Simulation summary

MnHg2S3 (I-4m2), +1% biaxial strain in the (100) plane by PBEsol → volume 23.5 Å³ per atom
Y$_2$ScAlO$_6$ (P4/mmm) by SevenNet-l3i5 (machine-learned potential) → volume 11.7 Å³ per atom
vacancy-ordered double perovskite potassium hexachlorotitanate (Fm$\bar{3}$m) by LDA → volume 23.0 Å³ per atom; vs experimental value: volume 26.08 Å³/atom (diffraction)
ordered Mg$_{0.5}$Zn$_{0.5}$O (R$\bar{3}$m), -0.5% strain applied along the [11$\bar{2}$0] axis by MACE-MPA-0 (machine-learned potential) → volume 9.9 Å³ per atom
In$_2$Ga$_3$AlP$_6$ (Cm) by GFN1-xTB (tight binding) → volume 21.1 Å³ per atom
Ti$_2$V$_2$Mn$_2$FeCo (P4mm), -2% strain applied along the [001] axis by PBEsol → volume 11.8 Å³ per atom
LiMoP$_2$O$_8$ (P2$_1$/c) by CHGNet 0.3.0+D3(BJ) (machine-learned potential) → volume 11.9 Å³ per atom
B1 hafnium nitride, at p = 10 GPa by PBE → volume 11.3 Å³ per atom; vs experimental value: HfN (Fm-3m) at ambient pressure: volume 11.53 Å³/atom (diffraction)
W$_2$CrAlN$_2$ (P4mm), (001)-plane biaxial strain: -0.5% by SevenNet-0 (machine-learned potential) (remark: doubtful: it relaxed to a cell whose proportions differ from the given one's by over 8%) → volume 10.7 Å³ per atom
ordered In$_{0.75}$Ga$_{0.25}$As (R3m), (0001)-plane biaxial strain: -0.8% by PBEsol → volume 26.5 Å³ per atom
MgScSe$_2$I (I$\bar{4}$m2), at p = 3 GPa by LDA → volume 26.5 Å³ per atom
YSc$_4$N$_5$ (Immm) by r2SCAN → volume 12.1 Å³ per atom
Ta3CN2 (Amm2), +1.5% uniaxial strain along [010] by PET-OMat-S (machine-learned potential) → volume 11.8 Å³ per atom
K2MnF4 (I4/mmm) by LDA → volume 15.1 Å³ per atom
ordered In$_{0.5}$Al$_{0.5}$ (Cmmm) by PET-OMAD-S (machine-learned potential) → volume 21.5 Å³ per atom
Mg2TiSiO6 (R3), -1% uniaxial strain along [1-100] by PBE → volume 9.7 Å³ per atom
CuBiSCl$_2$ (Cmcm) by optB88-vdW → volume 22.5 Å³ per atom; vs experimental value: volume 21.81 Å³/atom (diffraction)
AgAl (P$\bar{6}$m2), (0001)-plane biaxial strain: -1.6% by PW91 → volume 16.9 Å³ per atom; vs experimental value: unstrained AgAl (R-3m): volume 17.18 Å³/atom (diffraction)
Zr3CN2 (C2/m), C2/m order with 50% unlike pairs by PET-OMAD-S (machine-learned potential) → volume 12.1 Å³ per atom
cubic germanium telluride by r2SCAN → volume 26.6 Å³ per atom; vs experimental value: volume 27.16 Å³/atom (diffraction)
Mg3SeTe2 (P3m1), -1% biaxial strain in the (0001) plane by PBEsol → volume 30.5 Å³ per atom
aluminium phosphate tridymite (P6$_3$mc), (0001)-plane biaxial strain: +1.2% by PBE → volume 18.1 Å³ per atom; vs experimental value: unstrained AlPO4 (P3121): volume 12.89 Å³/atom (diffraction)
ordered Hf$_{0.25}$Zr$_{0.25}$Ti$_{0.5}$O$_2$ (Cmm2), +1% strain applied along the [100] axis by PBEsol → volume 11.5 Å³ per atom
CsAlSeTe (Fmmm) by PBE → volume 35.7 Å³ per atom